Task: estimate the GGA-PBEsol result for a 2D sheet of ZrTiSnS6.
Answer: cell parameter a 6.174 Å and geometric thickness (center to center of the outermost atoms) 2.892 Å

Task: estimate the r²SCAN result for Li_Cu (4-fold site) in Y2Cu2O5 (Pnma) (1 in every 8 substituted).
Answer: cell parameter a 6.208 Å, unit-cell edge length b 11.14 Å, cell parameter along the c axis 7.118 Å, average distance from the impurity site to the 4 nearest atoms 1.983 Å and per-atom volume change ΔV/V0 -0.112 %

Q: What does r²SCAN give for Al_In (site 2 of 2) in Ti4AuIn3 (P4/mmm) (1 in every 12 substituted)?
A: The cell parameter a is 2.957 Å, the cell parameter along the c axis is 16.64 Å, the average distance from the impurity site to the 12 nearest atoms is 2.944 Å and the per-atom volume change ΔV/V0 is -1.029 %.

Q: What does r²SCAN give for InAl4PAs4 (Imm2)?
A: The cell parameter a is 4.043 Å, the unit-cell edge length b is 4.043 Å and the cell parameter along the c axis is 28.62 Å.

Task: estimate the r²SCAN result for Mg substituting for Hf (15-fold site) in Hf3AlN (Cmcm) (1 in 18).
Answer: cell parameter a 3.307 Å, unit-cell edge length b 11.37 Å, cell parameter along the c axis 8.834 Å, average distance from the impurity site to the 2 nearest atoms 2.296 Å and per-atom volume change ΔV/V0 -0.038 %

Task: estimate the r²SCAN result for Pt3Ni4 (R3m).
Answer: cell parameter a 2.675 Å, cell parameter along the c axis 44.32 Å, density 14.87 g/cm^3, mean nearest-neighbour distance 2.544 Å and smallest interatomic separation 2.460 Å

Task: estimate the r²SCAN result for Au_Ni in Ru3Ni (P-6m2) (1 in every 9 substituted).
Answer: cell parameter a 2.684 Å, cell parameter along the c axis 8.380 Å, average distance from the impurity site to the 12 nearest atoms 2.695 Å and per-atom volume change ΔV/V0 1.404 %

Q: What does r²SCAN give for Ti4TaN4 (I4/m)?
A: The cell parameter a is 6.682 Å and the cell parameter along the c axis is 4.284 Å.

Q: What does r²SCAN give for Na3BrI2 (Immm)?
A: The cell parameter a is 4.444 Å, the unit-cell edge length b is 6.318 Å and the cell parameter along the c axis is 13.37 Å.

Q: What does r²SCAN give for Bi_Ge in Ta4AlGe (I422) (1 in every 4 substituted)?
A: The cell parameter a is 6.329 Å, the cell parameter along the c axis is 5.193 Å, the average distance from the impurity site to the 10 nearest atoms is 2.799 Å and the per-atom volume change ΔV/V0 is 2.911 %.

Task: estimate the r²SCAN result for Pb5SnSe6 (P-3m1).
Answer: cell parameter a 4.350 Å and cell parameter along the c axis 21.34 Å

Task: estimate the r²SCAN result for Ag_Ni in ZrNi2Si2 (I4/mmm) (1 in every 10 substituted).
Answer: cell parameter a 3.771 Å, cell parameter along the c axis 9.764 Å, average distance from the impurity site to the 4 nearest atoms 2.407 Å and per-atom volume change ΔV/V0 2.399 %

Task: estimate the r²SCAN result for Hf_In (site 2 of 4) in In4AlAs3Sb2 (P1) (1 in every 12 substituted).
Answer: cell parameter a 4.342 Å, unit-cell edge length b 6.211 Å, cell parameter along the c axis 11.70 Å, average distance from the impurity site to the 4 nearest atoms 2.736 Å and per-atom volume change ΔV/V0 0.265 %

Task: estimate the r²SCAN result for TaNb2 (Cmmm).
Answer: cell parameter a 4.673 Å, unit-cell edge length b 14.01 Å, cell parameter along the c axis 3.306 Å, density 11.25 g/cm^3, mean nearest-neighbour distance 2.848 Å and smallest interatomic separation 2.838 Å

Q: What does r²SCAN give for TiMo2Al8 (Cm)?
A: The cell parameter a is 9.245 Å, the unit-cell edge length b is 3.709 Å and the cell parameter along the c axis is 9.937 Å.

Task: estimate the r²SCAN result for Y3PtZn2 (P-3m1).
Answer: cell parameter a 4.974 Å, cell parameter along the c axis 6.142 Å, density 7.477 g/cm^3, mean nearest-neighbour distance 3.006 Å and smallest interatomic separation 3.002 Å

Task: estimate the r²SCAN result for BeAg2SnSe4 (I-42m).
Answer: cell parameter a 5.556 Å and cell parameter along the c axis 12.68 Å

Task: estimate the r²SCAN result for Ge_N in MnCN2 (R-3m) (1 in every 16 substituted).
Answer: cell parameter a 3.383 Å, cell parameter along the c axis 14.51 Å, average nearest-neighbor distance at the doped site 1.785 Å and per-atom volume change ΔV/V0 5.151 %

Q: What does r²SCAN give for Ga5NP4 (Imm2)?
A: The cell parameter a is 3.727 Å, the unit-cell edge length b is 18.71 Å, the cell parameter along the c axis is 5.223 Å, the density is 4.436 g/cm^3, the mean nearest-neighbour distance is 2.204 Å and the smallest interatomic separation is 1.982 Å.

Task: estimate the r²SCAN result for V3PtN (Pm-3m).
Answer: cell parameter a 3.910 Å

Q: What does GGA-PBEsol give for PtNi6 (R-3m)?
A: The cell parameter a is 2.547 Å, the cell parameter along the c axis is 42.33 Å, the density is 11.47 g/cm^3, the mean nearest-neighbour distance is 2.452 Å and the smallest interatomic separation is 2.432 Å.

Task: estimate the r²SCAN result for MgPt8 (I4/mmm).
Answer: cell parameter a 8.349 Å, cell parameter along the c axis 3.927 Å, density 19.23 g/cm^3, mean nearest-neighbour distance 2.750 Å and smallest interatomic separation 2.742 Å

Task: estimate the r²SCAN result for Mn_Cu in orthorhombic La2CuO4 (1 in every 4 substituted).
Answer: cell parameter a 5.366 Å, unit-cell edge length b 13.01 Å, cell parameter along the c axis 5.546 Å, average distance from the impurity site to the 4 nearest atoms 1.917 Å and per-atom volume change ΔV/V0 1.551 %

Q: What does r²SCAN give for FrRb2Au3 (P4/mmm)?
A: The cell parameter a is 4.185 Å and the cell parameter along the c axis is 12.49 Å.

Experimentally, K2SiAs2 (Ibam) has a = 6.999 Å (quoted from Hurng et al., on the paper's own axes).
Task: estimate the r²SCAN result for K2SiAs2 (Ibam).
Answer: cell parameter a 7.000 Å, unit-cell edge length b 13.32 Å and cell parameter along the c axis 6.355 Å

Task: estimate the r²SCAN result for Nb4InC2P (P-6m2).
Answer: cell parameter a 3.249 Å, cell parameter along the c axis 12.95 Å, density 7.594 g/cm^3, mean nearest-neighbour distance 2.350 Å and smallest interatomic separation 2.178 Å

In experiments on CdI2 (R-3m), a = 4.24, c = 102.53 Å (diffraction). In experiments on CdI2 (α, hexagonal), the density is 5.67 g/cm³ (303 K).
Q: What does HSE06+D3 give for CdI2 (R-3m)?
A: The cell parameter a is 4.274 Å, the cell parameter along the c axis is 105.8 Å, the density is 5.451 g/cm^3, the mean nearest-neighbour distance is 3.001 Å and the mean layer spacing is 7.051 Å.

Q: What does r²SCAN give for Zn_Pt in L12 CrPt3 (Pm-3m) (1 in every 24 substituted)?
A: The cell parameter a is 3.891 Å, the average distance from the impurity site to the 12 nearest atoms is 2.726 Å and the per-atom volume change ΔV/V0 is -0.257 %.

Task: estimate the r²SCAN result for TaMo3Si2Ge6 (Pm).
Answer: cell parameter a 6.333 Å, unit-cell edge length b 3.420 Å and cell parameter along the c axis 8.622 Å

Q: What does r²SCAN give for Hf_Nb in NbMo (Pm-3m) (6.25% Hf-doped)?
A: The cell parameter a is 3.224 Å, the average distance from the impurity site to the 8 nearest atoms is 2.825 Å and the per-atom volume change ΔV/V0 is 0.409 %.

Task: estimate the r²SCAN result for Zn3SSe2 (Cm).
Answer: cell parameter a 14.62 Å, unit-cell edge length b 3.935 Å and cell parameter along the c axis 9.391 Å

Q: What does r²SCAN give for Nb2TiC3 (C2/m)?
A: The cell parameter a is 5.430 Å, the unit-cell edge length b is 9.404 Å and the cell parameter along the c axis is 5.437 Å.